{"compound": "InSm₂Ge₂", "space_group": "P4/mbm, No. 127", "method": "r2SCAN+rVV10", "volume [A^3/atom]": 23.5, "experiment": "volume 23.23 Å³/atom (120 K, diffraction)"}
{"compound": "Nd3Mg4In4", "space_group": "Immm", "method": "r²SCAN", "twice the first moment of the Eliashberg function α²F(ω) [meV²]": 45, "r2SCAN logarithmically averaged phonon energy ħω_log, with the spin-orbit coupling correction if any [meV]": 11.4}
{"compound": "La₄CO₃", "space_group": "Cmmm, No. 65", "method": "r2SCAN+rVV10", "calculated band gap Eg [eV]": 0.00}
{"compound": "Zn₃Sc₂", "space_group": "Cmcm, No. 63", "method": "r²SCAN", "remark": "the magnetic order is undecided", "net magnetization [μB per atom]": 0.00}
{"compound": "As₆O₆S₂", "space_group": "P1̄, No. 2", "method": "r²SCAN", "volume [A^3/atom]": 21.4}
{"compound": "Cd₄RbP₃(101̄7) surface", "space_group": "R3̄m, No. 166", "method": "r²SCAN", "surface formation energy [J/m^2]": 0.47}
{"compound": "SnHgAg₂Se₂S₂", "space_group": "C2, No. 5", "system": "wavelength: 248", "method": "HSE", "index of refraction at λ = 248 nm (HSE06)": 2.57, "HSE06 birefringence at 248 nm": 0.264}
{"compound": "VCu₂RbS₄", "space_group": "Ama2, No. 40", "method": "HSE", "BTE-calculated a-axis lattice thermal conductivity κL at T = 300 K at the HSE06 level [W m⁻¹ K⁻¹]": 0.40, "bb component of the lattice thermal conductivity tensor at 300 K (BTE with HSE06 force constants) [W m⁻¹ K⁻¹]": 0.21, "BTE-predicted c-direction phonon thermal conductivity κph at 300 K in HSE06 [W m⁻¹ K⁻¹]": 0.76, "cutoff MFP giving half of the total lattice thermal conductivity at 300 K by the BTE with the HSE06 hybrid functional [nm]": 4.0, "average isotopically pure lattice thermal conductivity at 300 K (BTE, HSE06) [W m⁻¹ K⁻¹]": 0.46, "4ph share of the total scattering rate of heat-carrying phonons at 300 K (HSE06 phonon BTE) [%]": 31.3}